Computed values

* α-Mg3Bi2: DFT-LDA volume 26.7 Å³/atom
* rock salt NaI: PBEsol, at 300 K with vibrations, on the crystal relaxed again in that volume 34.2 Å³/atom; vs experiment: volume = 33.90 Å³/atom (diffraction)
* alpha-NiS (P63/mmc, hexagonal): optB88-vdW volume 13.5 Å³/atom; vs experiment: volume = 13.71 Å³/atom (300 K, diffraction)
* corundum-type Co4Nb2O9: revPBE volume 11.1 Å³/atom; vs experiment: volume = 10.96 Å³/atom (diffraction)
* YAg (Pm-3m): HSE06 hybrid DFT volume 24.2 Å³/atom; vs experiment: volume = 23.52 Å³/atom (diffraction)
* pyrophanite (MnTiO3) (R-3): r2SCANh volume 10.8 Å³/atom; vs experiment: volume = 10.89 Å³/atom (diffraction)
* orthorhombic Ba4Ru3O10 (Cmce, orthorhombic): optB88-vdW volume 14.8 Å³/atom
* orthorhombic Ag8SnSe6: r2SCAN+rVV10 (remark: it relaxed far from the starting structure) volume 22.6 Å³/atom; vs experiment: volume = 22.80 Å³/atom (diffraction)
* rhombohedral In(OH)3 (R-3, rhombohedral): RPBE volume 9.9 Å³/atom
* Ba3ZnSb2O9 (P63/mmc): B3LYP volume 14.9 Å³/atom; vs experiment: volume = 14.29 Å³/atom (diffraction)
* monoclinic Na2IrO3 (C2/m, monoclinic): DFT-LDA volume 10.7 Å³/atom
* CrF2 (P21/c): DFT (PBEsol) volume 13.0 Å³/atom; vs experiment: volume = 12.96 Å³/atom (diffraction)